DFT results

Task: estimate the HSE06 result for β-Sr2SiO4.
Answer: calculated band gap 6.34 eV

Task: estimate the r2SCAN result for FeBiCl4 (P4/nnc, No. 126).
Answer: calculated band gap 0.86 eV

Task: estimate the G0W0 with spin-orbit coupling result for corundum-type In2O3 (R-3c, No. 167).
Answer: calculated band gap 2.99 eV
In the lab, it shows a band gap of 3.0 eV (corundum type, approximate).

Task: estimate the HSE06 result for NiGeO4 (Pnma).
Answer: calculated band gap 2.31 eV

Task: estimate the r2SCAN+rVV10 result for Ba20OTe19 (Cc).
Answer: calculated band gap 1.94 eV

Task: estimate the HSE06 result for MgBe4Se2S3 (C2).
Answer: calculated band gap 3.84 eV

Q: What does HSE06 give for Mg3C4H4I6 (P-3, No. 147)?
A: The calculated band gap is 2.53 eV.

Task: estimate the an optimally tuned hybrid with spin-orbit coupling result for cubic ZrBaO3 (Pm-3m, No. 221).
Answer: calculated band gap 5.28 eV
Measurements on it find a band gap of 5.0 eV (perovskite, powder, optical spectroscopy).

Task: estimate the HSE06 result for TlAsS3 (Immm, No. 71).
Answer: calculated band gap 1.96 eV

Task: estimate the r2SCAN+U+rVV10 result for CuLiO2 (P21/c, No. 14).
Answer: calculated band gap 1.26 eV

Q: What does HSE06 give for VMnFeSi (F-43m)?
A: The calculated band gap is 0.80 eV.

Q: What does r2SCAN+rVV10 give for AgRb2Cs3P2 (P63/mmc, No. 194)?
A: The calculated band gap is 0.45 eV.

Q: What does r2SCAN give for TiScN2 (I41/amd, No. 141)?
A: The calculated band gap is 0.00 eV.

Q: What does r2SCAN give for CmZrO4 (Fd-3m, No. 227)?
A: The calculated band gap is 0.17 eV.

Task: estimate the HSE06 result for YCaCsTe3 (P21/m, No. 11).
Answer: calculated band gap 1.99 eV

Q: What does r2SCAN give for MoTa8N9 (R3m, No. 160)?
A: The calculated band gap is 0.00 eV.